DFT results

With GGA-PBE, we obtain for CuAlO$_2$ [P3m1] a volume of 11.4 Å³/atom. Experimentally, CuAlO2 (R-3m) has a volume of 10.04 Å³/atom (diffraction).
Calculations on HfTi6N7 [C2/m] with r²SCAN yield a formation energy of -1.97 eV/atom.
With GGA-PBEsol, we obtain for LaYAl$_2$O$_6$ [R32] a volume of 10.5 Å³/atom.
With PBE+D3(BJ), we obtain for K$_2$CaH$_2$Br$_2$ [P4/mmm] a formation energy of -1.26 eV/atom.
With LDA+SOC, we obtain for a sheet of Sn3Ge5S4Se4 (remark: doubtful) an ionization potential of 4.77 eV.
Calculations on LiFeC$_2$O$_6$ [R32] with PET-OMat-S (machine-learned potential) yield a volume of 10.1 Å³/atom.
Calculations on Ni$_4$SiGe$_3$ [Pm] (uniaxial [001] strain of +1%) with PET-OMat-S (machine-learned potential) yield a volume of 13.3 Å³/atom.
Calculations on Ba2CaHf3O9 [P-3m1] with SCAN (remark: doubtful: it includes the strain energy of another functional's geometry) yield a formation energy of -3.71 eV/atom.
With GGA-PBEsol, we obtain for delta-AuSn (uniaxially strained by +2% along [1$\bar{1}$00], zero transverse strain) a density of states within about 0.2 eV of the Fermi level of 0.324 states/eV per atom, a mean Fermi velocity of 11.24 10⁵ m/s, an energy relative to the unstrained cell of 2.996 meV/atom and a uniaxial stress, positive in tension of 2.003 GPa.
Calculations on SnGeBi4S8 [C2/m] with rev-vdW-DF2 yield a mean distance from the S site to its first shell of neighbours of 2.851 Å.
Calculations on W2S3Se [Cm] (at 1 GPa) with PBE+D3(BJ) yield a volume of 17.7 Å³/atom.
Calculations on Ti$_2$SSe$_2$Te [P3m1] with rev-vdW-DF2 yield a calculated band gap of 0.00 eV.
With GGA-PBEsol, we obtain for Zr$_2$SnO$_3$ [P$\bar{6}$m2] a volume of 13.9 Å³/atom.
With SevenNet-l3i5 (machine-learned potential), we obtain for SrCaZr$_2$O$_6$ [P4/mmm] a formation energy of -3.12 eV/atom.
With DFT-LDA, we obtain for TiSi$_3$O$_8$ [Cmmm] a calculated smallest direct gap of 1.651 eV.
Calculations on Rb$_2$PbO$_3$ [Cmc2$_1$] (under biaxial strain of -3% in the (001) plane, other dimensions fixed) with GGA-PBE (remark: doubtful) yield an energy relative to the unstrained cell of 11.50 meV/atom.
Calculations on WMoSi4 [P2] with GGA-PBEsol yield a lattice constant a of 4.582 Å, a lattice constant b of 6.590 Å, a lattice constant c of 7.935 Å, a density of 8.152 g/cm³, a mean distance to the nearest neighbour of 2.556 Å and a β of the conventional cell of 90.05 °.
With GGA-PBEsol, we obtain for SiSn [P3m1] a volume of 26.8 Å³/atom.
With HSE06@PBE, we obtain for β-NaS [P63/mmc] (+3% biaxial strain in the (11-20) plane, other dimensions held) a calculated band gap of 2.24 eV.
Calculations on a two-dimensional (2D) nanosheet of IrRuCl$_6$ (uniaxial ε = +2% along the shortest lattice translation) with GGA-PBE yield a density of states within about 0.2 eV of the Fermi level of 0.893 states/eV per atom, a spin polarisation near the Fermi level of -95.30 %, a largest spin moment on one atom of 0.690 μB, an energy relative to the unstrained cell of 0.998 meV/atom and a uniaxial stress, positive in tension of 0.554 N/m.
Calculations on CdMgGa$_4$O$_8$ [F$\bar{4}$3m] (-1% isotropic strain within the (001) plane) with PBE+D3 yield an electron effective mass of 0.25 m_e.
With PBEsol+D3, we obtain for a two-dimensional (2D) nanosheet of Sb$_2$S$_3$ (biaxial in-plane strain ε = -0.5%) an electron affinity of 5.13 eV.
Calculations on BaSrZr$_2$O$_6$ [Amm2] (-3% isotropic strain within the (100) plane) with GGA-PBEsol (remark: doubtful) yield a hole mass (harmonic mean over directions) of 1.220 m_e.
Calculations on BeZnSTe [Cm] (-1.6% isotropic strain within the (001) plane) with MACE-MPA-0 (machine-learned potential) yield a volume of 20.7 Å³/atom.
With GGA-PBE, we obtain for In$_2$GaS$_3$ [Immm] (+0.75% isotropic strain within the (001) plane) a volume of 22.1 Å³/atom.
With PBE0@PBE, we obtain for Cs$_4$ZnCl$_6$ [Im$\bar{3}$m] a calculated smallest direct gap of 6.125 eV.
With DFT-LDA, we obtain for Cu$_4$In$_3$GaO$_8$ [P2/m] (remark: doubtful: it includes the strain energy of another functional's geometry) a formation energy of -1.37 eV/atom.
Calculations on W$_4$S$_7$Se [Pm] with GGA-PBE yield a hole mass (harmonic mean over directions) of 0.676 m_e.
Calculations on Rb2TaNbS6 [Fm-3m] with PET-MAD-S 1.6+D3(BJ) (machine-learned potential) (remark: without LO-TO splitting) yield a highest zone-center phonon of 464 cm-1.
With Tersoff (force field), we obtain for GeSi$_7$ [R3m] (-2.25% isotropic strain within the (0001) plane) an energy relative to the unstrained cell of 13.96 meV/atom and a mean in-plane stress, positive in tension of -4.998 GPa.
With GGA-PBE, we obtain for Rb$_3$Ge$_3$Br$_2$ClI$_6$ [Cm] (+0.75% isotropic strain within the (001) plane) an electron effective mass of 0.07 m_e.
With MACE-MPA-0 (machine-learned potential), we obtain for MgCd2Mn3Te6 [P4/mmm] a lowest optical phonon at the zone centre (negative if imaginary) of 25.49 cm⁻¹.